rhombohedral GaAlNAs in R3m, rhombohedral, neutral Al$_\text{Ga}$, 28-atom cell
functional: r2SCAN+rVV10
density of states within about 0.4 eV of the Fermi level: 0.119 states/eV per atom

BaMg2P2 in P-3m1
functional: PBE
lattice constant a: 4.387 Å
lattice constant c: 7.619 Å
density: 3.241 g/cm³
mean distance to the nearest neighbour: 2.768 Å
shortest distance between two atoms: 2.635 Å
observed: a = 4.367 Å (powder, Guinier X-ray diffraction)

orthorhombic MnCoSi in Pnma, orthorhombic, (010) facet, 5.4 Å film
functional: PET-OMat-S (machine-learned potential)
surface energy: 2.44 J/m2

phenacite-type Ge$_{3}$N$_{4}$, (0001) facet, 6.2 Å film
functional: PBEsol
mean distance to the nearest neighbour: 1.799 Å
distance between the film's outermost nuclei: 5.308 Å
shortest distance between two atoms: 1.751 Å